Computed values

HSE gives AsO2 (Pnma) a computed minimum direct band gap of 5.76 eV.
HSE predicts that kesterite Ag<sub>2</sub>ZnSiSe<sub>4</sub> has a computed minimum direct band gap of 1.97 eV, a volumetric mass density of 5.32 g/cm^3 and a ΔE vs. competing phases of -4 meV/atom.
Experimentally, SmNbO4 (C2/c) has a band gap of 4.95 eV (monoclinic fergusonite, powder, UV-vis diffuse reflectance). HSE gives monoclinic SmNbO<sub>4</sub> (remark: 4f levels left out) a computed minimum direct band gap of 5.35 eV and a computed energy gap including spin-orbit interaction of 5.19 eV.
HSE gives Sr<sub>3</sub>IrO<sub>6</sub> (P2<sub>1</sub>/c) a computed minimum direct band gap of 2.09 eV.
PBE0 gives Sr<sub>3</sub>Ga<sub>2</sub>O<sub>6</sub> (R-3) a computed minimum direct band gap of 5.19 eV, a computed energy gap including spin-orbit interaction of 5.18 eV, a volumetric mass density of 4.64 g/cm^3 and a ΔE vs. competing phases of 45 meV/atom.
HSE gives NaGaP (C2/m) a computed minimum direct band gap of 1.23 eV.
HSE gives Cu<sub>2</sub>AlBO<sub>4</sub> (I-4) a computed minimum direct band gap of 2.33 eV.
HSE gives Cd<sub>2</sub>Ge<sub>2</sub>SbAs<sub>3</sub> (C2) a computed minimum direct band gap of 0.35 eV and a computed energy gap including spin-orbit interaction of 0.25 eV.
As measured, NiWO4 (P2/c) has a band gap of 2.97 eV (wolframite). As measured, NiWO4 (P2/c) has a smallest direct gap of 3.0 eV (nanostructure, UV-Vis-NIR absorbance). HSE predicts that wolframite NiWO<sub>4</sub> has a computed minimum direct band gap of 4.03 eV and a computed energy gap including spin-orbit interaction of 3.90 eV.
HSE predicts that Sr<sub>3</sub>SiO<sub>5</sub> (I4/mcm) has a computed minimum direct band gap of 5.59 eV and a computed energy gap including spin-orbit interaction of 5.56 eV.
HSE predicts that CuPN<sub>2</sub> (I-42d) has a computed minimum direct band gap of 3.72 eV, a volumetric mass density of 5.30 g/cm^3 and a ΔE vs. competing phases of -13 meV/atom.
r²SCAN+rVV10 predicts that Rb2SnAs2 (Ibam) has a computed minimum direct band gap of 1.48 eV.
HSE06+D3 predicts that Pd<sub>4</sub>Te<sub>3</sub>I<sub>4</sub> (P-1) has a computed minimum direct band gap of 1.18 eV, a computed energy gap including spin-orbit interaction of 0.92 eV, a volumetric mass density of 7.00 g/cm^3 and a ΔE vs. competing phases of 33 meV/atom.
HSE predicts that Nb<sub>12</sub>WO<sub>33</sub> (C2) has a computed minimum direct band gap of 3.58 eV.
In the lab, CdSnP2 (I-42d) shows a band gap of 1.23 eV (77 K, direct, A transition, photoluminescence). HSE gives CdSnP<sub>2</sub> chalcopyrite a computed minimum direct band gap of 1.20 eV.
HSE predicts that Tl<sub>3</sub>InS<sub>2</sub> (P31m) has a computed minimum direct band gap of 1.01 eV and a computed energy gap including spin-orbit interaction of 0.67 eV.
HSE predicts that AlAsO<sub>4</sub> (I-4) has a computed minimum direct band gap of 6.69 eV.
HSE predicts that Cu<sub>2</sub>AlBSe<sub>4</sub> (I-4) has a computed minimum direct band gap of 2.64 eV and a computed energy gap including spin-orbit interaction of 2.58 eV.
HSE06+D3 predicts that RbInTe<sub>2</sub> (I4/mcm) has a computed minimum direct band gap of 2.21 eV, a computed energy gap including spin-orbit interaction of 1.57 eV, a volumetric mass density of 5.61 g/cm^3 and a ΔE vs. competing phases of -100 meV/atom.
HSE06+D3 gives CuInTeS (Cc) a computed minimum direct band gap of 1.26 eV, a computed energy gap including spin-orbit interaction of 1.17 eV, a volumetric mass density of 5.74 g/cm^3 and a ΔE vs. competing phases of 21 meV/atom.
HSE predicts that Bi4MgTe7 (P-3m1) has a computed minimum direct band gap of 0.98 eV.
HSE gives CaAs<sub>2</sub>O<sub>6</sub> (P-31m) a computed minimum direct band gap of 6.09 eV.
HSE predicts that Sr<sub>6</sub>YAl(BO<sub>3</sub>)<sub>6</sub> (R-3) has a computed minimum direct band gap of 6.85 eV.
HSE gives monoclinic RbTaO3 (C2/m) a computed minimum direct band gap of 5.27 eV and a computed energy gap including spin-orbit interaction of 5.14 eV.